GeSb₂Se₄, freestanding sheet, under an in-plane biaxial strain of -0.75% by rev-vdW-DF2 → average nearest-neighbor distance 2.777 Å, thickness between the outermost atoms 10.60 Å, distance from antimony to the closest atom in its first coordination shell 2.789 Å, longest Sb–neighbour distance in the first coordination sphere 2.993 Å
YMn3Nb3Ge6 [P6mm] by vdW-DF-C09 → DOS within ~0.4 eV of EF 0.499 states/eV per atom, spin polarization near the Fermi level 11.38 %, largest single-site spin moment (m_max) 2.102 μ_B
wurtzite LiCl by GLLB-SC → calculated direct gap Eg,dir 10.22 eV; vs experiment: LiCl (rock-salt, Fm-3m): band gap 9.5 eV (approximate)
YAlO3 [R32], -3% uniaxial strain along [0001], other dimensions held by LDA (remark: doubtful) → directionally averaged hole effective mass (harmonic mean) 1.700 m₀
3R-MoS₂ [R3m], (0001) biaxial strain, ε = +1% by PBE+D3(BJ) → static dielectric constant ε0 13.4; vs experiment: unstrained MoS2 (2H, P63/mmc): static permittivity 15.4 (in the basal plane, infrared reflectivity)
orthorhombic ordered Sn₀.₅Ge₀.₅N [Ima2], (001) biaxial strain, ε = -2.25% by r2SCAN → directionally averaged hole effective mass (harmonic mean) 0.562 m₀, strain energy 12.16 meV/atom, average of the two in-plane principal stresses (tension taken as positive) -6.160 GPa
cubic ZnS, -0.75% strain applied along the [111] axis by Stillinger-Weber (force field) → V/N 19.7 Å3/atom; vs experiment: unstrained ZnS (F-43m): volume 19.84 Å³/atom (diffraction)
cubic VFeSb [F4̄3m] by LDA → GH 76.11 GPa, Hill-averaged Young's modulus 203.2 GPa, C11 345.9 GPa, C12 134.9 GPa, C44 61.03 GPa
monoclinic SnSSe [Cm] by PBEsol → E_f -0.38 eV per atom
rhombohedral Pb₂Pd₃Ge [R3̄m] by LDA → DOS within ~0.2 eV of EF 0.532 states/eV per atom
orthorhombic I [Fmmm] by PBEsol+D3 → DOS within ~0.4 eV of EF 0.501 states/eV per atom, maximum zone-centre vibrational frequency of the computational cell 156.7 cm^-1
monoclinic Y₆InAlN₈ [C2/m] by PBEsol → lowest optical-branch frequency at the BZ center (negative for an imaginary mode) -31.16 cm^-1
tetragonal ordered Zn₀.₅Cd₀.₅Te [P4̄m2], at 3 GPa by bond-order (force field) → V/N 28.8 Å3/atom
CdTiO3 [R3c] by PBEsol → C33 174.5 GPa, C44 54.06 GPa, Poisson's ratio (Hill) 0.312, longitudinal wave velocity of the polycrystalline aggregate 6.157 km s⁻¹, transverse elastic wave velocity in the polycrystal 3.219 km s⁻¹, Debye temperature from elastic constants 479.2 K; vs experiment: CdTiO3 (perovskite structure, Pnma): longitudinal speed of sound 7.22 km/s (polycrystal, bulk density 6.331 g/cm3); CdTiO3 (perovskite, Pnma): transverse speed of sound 3.99 km/s (isotropic aggregate)
hexagonal Ta₃C₂ [P6₃/mmc] by MACE-MPA-0 (machine-learned potential) (remark: doubtful: the cell is unstable against strain in DFT) → C11 408.5 GPa, C12 109.0 GPa, C13 155.6 GPa, C33 451.9 GPa, C44 -750.1 GPa
B2 LaAg by PBE → V/N 28.1 Å3/atom; vs experiment: volume 26.58 Å³/atom (diffraction)
Sn2Ge2SeS2Te [Pm], -1.6% uniaxial strain along [001] by PBE0@PBE (remark: doubtful: the k-points may have missed a band edge, or a crossing of bands) → calculated band gap 1.33 eV
delta-AuSn [P63/mmc], +1% uniaxial strain along [11-20] by PBEsol → DOS within ~0.2 eV of EF 0.323 states/eV per atom, average Fermi velocity 11.37 10⁵ m/s, strain energy 0.077 meV/atom, σ (uniaxial, tension positive) 0.265 GPa
shandite (Ni₃Pb₂S₂) by PBEsol → E_f -0.38 eV per atom
W3Cr2Si3 [Cmcm] by PBE → largest single-site spin moment (m_max) 0.000 μ_B
Lu2NAs [P3m1] by LDA → calculated band gap 0.83 eV
monoclinic ordered MoSi₀.₅Ge₁.₅ [Pm], at 5 GPa by PW91 → DOS within ~0.4 eV of EF 0.139 states/eV per atom
tetragonal ordered In₀.₅Ga₀.₅P [P4̄m2], at the lattice parameters of InGaAs₂ by PBEsol (remark: without LO-TO splitting) → highest Γ-point phonon frequency 291 cm^-1; vs experiment: unstrained In0.5Ga0.5P (alloy, F-43m): highest zone-centre phonon 372 cm⁻¹ (infrared transmission)
rhombohedral ordered Sn₀.₂Si₀.₈C [R3m] by MACE-MPA-0+D3(BJ) (machine-learned potential) → GH 127.7 GPa, Hill-averaged Young's modulus 316.2 GPa, C11 389.2 GPa, C12 120.2 GPa, C13 83.66 GPa, C33 455.2 GPa
monoclinic PdNi₃Ge₂Si₂ [Pm] by PBE (remark: doubtful: it includes the strain energy of another functional's geometry) → E_f -0.39 eV per atom
tetragonal KLaSn₂S₆ [P4/mmm] by PW91 → E_f -0.89 eV per atom
trigonal Ga₂Al₂Sb₃P [P3m1], (0001) biaxial strain, ε = -1.5% by PBEsol → V/N 26.0 Å3/atom
Co2PtNiSi4 [Pm], +2.4% uniaxial strain along [010] by GFN1-xTB (tight binding) (remark: doubtful: it relaxed to a cell whose proportions differ from the given one's by over 8%) → V/N 13.8 Å3/atom
orthorhombic SiO₂ [Fddd] by optB86b-vdW → V/N 13.9 Å3/atom; vs experiment: SiO2 (P3221): volume 12.58 Å³/atom (298 K, diffraction)
BePbAs2 [R3m] by PET-MAD-S 1.6 (machine-learned potential) → V/N 23.8 Å3/atom
Mo₆AgS₈ Chevrel phase by MS2 (remark: doubtful) → DOS within ~0.4 eV of EF 0.515 states/eV per atom
orthorhombic FePdNi [Imm2] by PBEsol → calculated band gap 0.00 eV